crystal & space group & lab value & theory & result \\
\hline
Y3Ag2In4 & C2/m & - & r²SCAN & indium 5p occupation number per atom 2.4; indium 5p band centre (filled states only, Fermi level at zero) -2.58 eV \\
CaMg2Cl6·12H2O & R-3 & - & r2SCAN+rVV10 & elastic stiffness constant C11 30.4 GPa; elastic stiffness constant C12 23.2 GPa; elastic stiffness constant C13 9.1 GPa; elastic stiffness constant C33 16.7 GPa; elastic stiffness constant C44 3.7 GPa; elastic stiffness constant C14 0.3 GPa \\
RhGa5 & Cmcm & - & r²SCAN & Rh-4d N(E_F) per eV per Rh atom 0.45; Ga-4s N(E_F) per eV per Ga atom 0.071; Ga-4p N(E_F) per eV per Ga atom 0.25 \\
Sc2MgMn & P4/mmm & - & r²SCAN & scandium electric field gradient (V_zz) 0.42 ×10²¹ V/m²; η_Q(Sc) 0.00; Sc NQCC (absolute value) 2.25 MHz; position of the highest-frequency peak in the scandium NQR spectrum 0.482 MHz; magnesium electric field gradient (V_zz) 0.01 ×10²¹ V/m²; manganese electric field gradient (V_zz) 0.70 ×10²¹ V/m² \\
K2Sc2USe6 & C2/m & - & r2SCAN+rVV10 & selenium 4p occupation number per atom 4.7; occupied Se 4p band centre relative to the VBM -2.48 eV \\
Ca2PdRuO6 & C2/m & - & r²SCAN & site-resolved magnetic moment (Pd) -0.26 μB; site-resolved magnetic moment (Ru) 1.28 μB \\
SrLaNiO4 & Cmcm & SrLaNiO4 (tetragonal K2NiF4 type, I4/mmm): Debye temperature = 405 K (ceramic, calorimetric, low-temperature specific heat below 16 K) & r2SCAN+U & Pugh's ratio B/G 1.88; longitudinal wave velocity 6.29 km s⁻¹; sound velocity v_T (shear mode) 3.51 km s⁻¹; v_m 3.91 km s⁻¹; T_D 495 K; lower limit of lattice thermal conductivity 1.3 W/mK \\
hexagonal YInO3 & P63cm & - & r²SCAN & elastic stiffness constant C11 230 GPa; elastic stiffness constant C12 121 GPa; elastic stiffness constant C13 114 GPa; elastic stiffness constant C33 270 GPa; elastic stiffness constant C44 71.6 GPa \\